{"formula": "Ta5Cr3", "sg": "P4/mmm", "xc": "r²SCAN", "average volume per atom [A^3/atom]": 16}
{"formula": "tetragonal barium lead tantalum oxide BaPbTa2O6", "sg": "No. 123", "xc": "WC", "density of states N(E) averaged over approximately E_F ± 0.2 eV [states/eV per atom]": 0.346}
{"formula": "tetragonal FeIr4Ni4 intermetallic", "sg": "No. 139", "xc": "PBEsol+DMFT", "max. long-lived d moment (PM state) [Bohr magnetons]": 2.045, "highest instantaneous on-site magnetic moment of the d electrons [Bohr magnetons]": 2.445}
{"formula": "hexagonal Zr6GeSb2", "sg": "No. 190", "xc": "PET-MAD-S 1.6 (machine-learned potential)", "E_f [eV atom⁻¹]": -0.7}
{"formula": "hexagonal cadmium oxide CdO", "sg": "No. 194", "xc": "GGA-PBEsol", "R at 589 nm [%]": 20.85, "real part of the complex refractive index at 589 nm": 2.495, "imaginary part of the refractive index at 589 nm": 0.626, "real part of the complex refractive index at 193 nm": 2.428, "imaginary part of the refractive index at 193 nm": 0.553, "lab value": "CdO (Fm-3m): refractive index 2.49 (at 671 nm, lithium light)"}
{"formula": "rhombohedral potassium yttrium indium chloride KYIn2Cl6", "sg": "No. 146", "case": "+1.5% shear strain between [1-100] and [0001]", "xc": "HSE", "average distance from each atom to its closest neighbor [Å]": 2.791, "shortest bond length from Cl to its first coordination sphere [Å]": 2.624, "longest Cl bond length in the first coordination shell [Å]": 2.669}
{"formula": "tetragonal Cd4SSe2Te", "sg": "No. 121", "xc": "HSE", "E_f [eV atom⁻¹]": -0.7}
{"formula": "rhombohedral Pb4Sn4SeTe7", "sg": "No. 160", "case": "at 1.5 GPa", "xc": "mTASK", "computed direct band gap [eV]": 0.860}
{"formula": "BaSr2FeO5", "sg": "Immm", "case": "spins alternating (110) planes", "xc": "WC", "density of states N(E) averaged over approximately E_F ± 0.4 eV [states/eV per atom]": 0.468, "spin polarisation near the Fermi level [%]": -3.17, "largest atomic spin magnetic moment [Bohr magnetons]": 2.496}
{"formula": "monoclinic Al2SeSCl2", "sg": "No. 6", "case": "+2.4% uniaxial strain along [010]", "xc": "HSE06+D3", "longest S bond length in the first coordination shell [Å]": 2.332, "mean strain normal to the load axis [%]": -0.531}
{"formula": "trigonal CdZn5Se2Te4", "sg": "No. 156", "xc": "PET-MAD-S 1.6 (machine-learned potential)", "remark": "without LO-TO splitting", "highest-frequency Γ mode without LO–TO splitting [cm^-1]": 226}
{"formula": "cubic Sc4Po3Te", "sg": "No. 221", "xc": "r²SCAN", "mass density [g/cm^3]": 7.093, "average distance from each atom to its closest neighbor [Å]": 3.013, "lattice constant a [Å]": 6.025, "average Sc-site bond length (6 nearest neighbors) [Å]": 3.013}
{"formula": "rhombohedral magnesium lead tin telluride MgPb2Sn2Te5", "sg": "No. 160", "xc": "vdW-DF-C09", "average volume per atom [A^3/atom]": 32}
{"formula": "hexagonal Ti4HfSiN2", "sg": "No. 187", "xc": "r²SCAN", "density of states N(E) averaged over approximately E_F ± 0.2 eV [states/eV per atom]": 0.609}
{"formula": "trigonal sodium lithium lanthanum phosphide NaLi2LaP2", "sg": "No. 164", "xc": "GGA-PBEsol", "CBM effective mass [m₀]": 0.41}
{"formula": "cubic TaIrCuIn intermetallic", "sg": "No. 216", "xc": "SCAN", "remark": "doubtful: it includes the strain energy of another functional's geometry", "E_f [eV atom⁻¹]": -0.3}
{"formula": "trigonal InBSb2", "sg": "No. 156", "xc": "HSE", "density of states N(E) averaged over approximately E_F ± 0.2 eV [states/eV per atom]": 0.266}
{"formula": "rhombohedral potassium iridium selenide KIrSe2", "sg": "No. 166", "xc": "DD-r2SCANH", "computed direct band gap [eV]": 2.003}
{"formula": "LaAlPAs", "sg": "Cm", "xc": "SCAN+rVV10", "computed direct band gap [eV]": 0.424}
{"formula": "trigonal strontium manganese fluoride SrMnF6", "sg": "No. 149", "xc": "GGA-PBEsol", "net magnetization [μB/atom]": 0.4}
{"formula": "monoclinic ZnInGeN3", "sg": "No. 9", "xc": "PBE0", "computed direct band gap [eV]": 2.903}
{"formula": "tetragonal Pd2Ni intermetallic", "sg": "No. 139", "case": "spins ferromagnetic", "xc": "r²SCAN", "average volume per atom [A^3/atom]": 14}
{"formula": "tetragonal lanthanum nickel sulfide LaNi2S4", "sg": "No. 88", "case": "spins alternating (001) planes", "xc": "HSE", "remark": "doubtful", "average volume per atom [A^3/atom]": 20}
{"formula": "tetragonal LuScCu2O2Se2", "sg": "No. 99", "xc": "GGA-PBEsol", "average volume per atom [A^3/atom]": 15}
{"formula": "trigonal Zn2Hg2SSe3", "sg": "No. 156", "xc": "r2SCAN+rVV10", "remark": "doubtful: it includes the strain energy of another functional's geometry", "E_f [eV atom⁻¹]": -0.5}
{"formula": "monoclinic Pb2SiS4", "sg": "No. 11", "xc": "DD-r2SCANH", "computed direct band gap [eV]": 2.792}
{"formula": "monoclinic InSbF6", "sg": "No. 12", "case": "+1.5% uniaxial strain along [100]", "xc": "HSE", "average volume per atom [A^3/atom]": 19}
{"formula": "orthorhombic niobium molybdenum silicide NbMoSi", "sg": "No. 62", "case": "at 5 GPa", "xc": "PET-OMAD-S (machine-learned potential)", "average volume per atom [A^3/atom]": 15}
{"formula": "MnRh5Cu2", "sg": "I4/mmm", "case": "+1.6% biaxial strain in the (100) plane", "xc": "GGA-PBEsol", "net magnetization [μB/atom]": 0.2}
{"formula": "tetragonal YSc2Pd3 intermetallic", "sg": "No. 123", "case": "+1.6% biaxial strain in the (001) plane", "xc": "HSE", "density of states N(E) averaged over approximately E_F ± 0.2 eV [states/eV per atom]": 0.472}
{"formula": "TaNbCo4Mo2", "sg": "P-4m2", "xc": "GGA-PBEsol", "density of states N(E) averaged over approximately E_F ± 0.2 eV [states/eV per atom]": 1.308}
{"formula": "AlCrRh4Ga2", "sg": "P4/mmm", "case": "at 3 GPa", "xc": "HSE", "density of states N(E) averaged over approximately E_F ± 0.4 eV [states/eV per atom]": 0.334, "largest atomic spin magnetic moment [Bohr magnetons]": 3.332}